Q: What does GW (G0W0 from PBE) give for cubic barium metatitanate?
A: The theoretical smallest direct gap is 3.213 eV.
Experimentally, it has a band gap of 3.41 eV (thermal gap from high-temperature equilibrium conductivity (above 600 C), conductivity minimum vs PO2).

Task: estimate the LDA result for a sheet of ScSbSTe2.
Answer: theoretical smallest direct gap 1.136 eV

Task: estimate the r2SCANh result for Sc2AlN3 (scandium aluminum nitride) (No. 71) ((001) biaxial strain, ε = +1.5%).
Answer: theoretical smallest direct gap 2.849 eV

Task: estimate the PBEsol result for ZnBe2N2 (zinc beryllium nitride) (No. 164).
Answer: theoretical smallest direct gap 3.591 eV

Q: What does HSEsol give for a sheet of Sc2SSe2?
A: The theoretical smallest direct gap is 2.912 eV.

Q: What does TPSS give for ordered ZnS0.8Se0.2 (No. 44)?
A: The theoretical smallest direct gap is 2.009 eV.

Task: estimate the HSE06 result for demicheleite-(Cl) (bismuth thiochloride) (at a pressure of 3 GPa).
Answer: theoretical smallest direct gap 2.509 eV
In the lab, BiSCl (Pnma) at ambient pressure shows a band gap of 1.89 eV (experimental value quoted from Springer Materials).

Q: What does HSEsol give for NaAg3Li4S4 (sodium silver lithium sulfide) (No. 215)?
A: The theoretical smallest direct gap is 2.022 eV.

Task: estimate the GW (G0W0 from PBE) result for AlBP2 (No. 156).
Answer: theoretical smallest direct gap 2.086 eV

Task: estimate the LDA result for h-boron nitride (No. 194) ((0001) biaxial strain, ε = -0.5%).
Answer: theoretical smallest direct gap 3.371 eV
Experiment gives BN (hexagonal (h-BN), P63/mmc) a smallest direct gap of 6.45 eV (film, doped, 300 K, photocurrent excitation spectroscopy).

Q: What does rev-vdW-DF2 give for InGaS3 (indium gallium sulfide) (No. 12) ((001) biaxial strain, ε = +1%)?
A: The theoretical smallest direct gap is 0.510 eV.
In the lab, unstrained InGaS3 (P61) shows a band gap of 2.73 eV (imaging spectroscopic ellipsometry).

Q: What does HSE06@PBE give for Al4TeSe2S (No. 156) (-0.8% uniaxial deformation along [1-100])?
A: The theoretical smallest direct gap is 1.905 eV.

Task: estimate the PBE0 result for Ba2SnTiO6 (barium tin titanium oxide) (No. 225) ((001) biaxial strain, ε = +1%).
Answer: theoretical smallest direct gap 4.893 eV

Q: What does HSE06@PBE give for ordered In1.5Ga0.5O3 (No. 146)?
A: The theoretical smallest direct gap is 3.198 eV.

Q: What does LDA give for CaMgS2 (calcium magnesium sulfide) (No. 123) (with the lattice vectors of SrMgS2)?
A: The theoretical smallest direct gap is 1.776 eV.

Task: estimate the LDA result for In2SeS (R3m) (at 6 GPa).
Answer: theoretical smallest direct gap 0.750 eV

Task: estimate the LDA result for Al8As7Sb (Pm) (+1.2% uniaxial strain along [010]).
Answer: theoretical smallest direct gap 1.183 eV

Q: What does r²SCAN give for Sc2In3AlN6 (scandium indium aluminum nitride) (No. 38)?
A: The theoretical smallest direct gap is 2.039 eV.

Task: estimate the PW91 result for Li2BiNbO6 (lithium bismuth niobium oxide) (No. 148).
Answer: theoretical smallest direct gap 1.527 eV

Q: What does HSEsol give for MgZn5STe5 (No. 156)?
A: The theoretical smallest direct gap is 1.444 eV.

Q: What does PBE+D3 give for Cd6HgTe7 (cadmium mercury telluride) (No. 160) (+3% uniaxial deformation along [0001]) (remark: doubtful: the gap is so narrow that the bands may be crossed or inverted)?
A: The theoretical smallest direct gap is 0.131 eV.

Task: estimate the B3LYP result for TiSiC2 (R3m) (+1.5% biaxial strain in the (0001) plane).
Answer: theoretical smallest direct gap 2.692 eV

Q: What does PBE give for Pb2BiTaO6 (lead bismuth tantalum oxide) (No. 38) ((001) biaxial strain, ε = +0.5%)?
A: The theoretical smallest direct gap is 1.893 eV.

Q: What does HSE06@PBE give for BaNCSCl (No. 11) (-1.5% uniaxial deformation along [010])?
A: The theoretical smallest direct gap is 5.314 eV.